First-principles data

| crystal | symmetry | case | functional | average volume per atom [Å³ per atom] | measured |
|---|---|---|---|---|---|
| La2YRhO6 | Pc | - | r²SCAN+rVV10 | 13.7 | - |
| Zr5C4Sb | R-3m, no. 166 | - | r²SCAN | 15.1 | - |
| FeInTh2AsO5 | P21/m, no. 11 | - | r²SCAN | 16.5 | - |
| Th2HfO6 | P2/c | - | r²SCAN | 13.9 | - |
| fcc palladium monohydride | - | - | r²SCAN+rVV10 | 8.5 | volume 8.52 Å³/atom (diffraction) |
| GaNbMoO7 | Pna21, no. 33 | - | r²SCAN+rVV10 | 11.3 | - |
| NbSbO4 | P21/c, no. 14 | - | HSE06 | 13.7 | NbSbO4 (Pna21): volume 13.47 Å³/atom (diffraction) |
| PrZn3MnN4 | C2/m, no. 12 | - | r²SCAN | 12.4 | - |
| Rb8Ba6Lu6SnTe7O42 | R-3, no. 148 | - | r²SCAN | 14.2 | - |
| MnCu3Al4 | R-3m, no. 166 | - | r²SCAN | 15.2 | - |
| ScAlP | Pnma | - | r²SCAN+rVV10 | 16.6 | - |
| Ag3GaI4 | Cm, no. 8 | - | r²SCAN+rVV10 | 33.3 | - |
| ZnGeC | P-3m1, no. 164 | - | r²SCAN | 14.9 | - |
| Mn4Ge | I4/m | - | r²SCAN | 14.2 | - |
| Cu2FeF6 | P-1, no. 2 | - | r²SCAN+U | 11.7 | - |
| W4CrCo6Si | R-3m | - | r²SCAN | 11.9 | - |
| Mn3RhH | P-4m2, no. 115 | - | r²SCAN | 11.7 | - |
| Al2NbVTe6 | P-1, no. 2 | - | r²SCAN+rVV10 | 29.8 | - |
| InSnGeN3 | Pna21, no. 33 | NM calculation | r²SCAN+rVV10 | 16.3 | - |
| CrCoRuSi | F-43m | - | r²SCAN | 11.9 | - |
| LaHfNbO5 | P3, no. 143 | - | r²SCAN | 14.3 | - |
| In2C | P2/m, no. 10 | - | r²SCAN | 21.3 | - |
| Mo3Ga2B4 | Pmmm, no. 47 | - | r²SCAN | 11.7 | - |
| ScCo2Pt | P4mm, no. 99 | - | r²SCAN | 14.4 | - |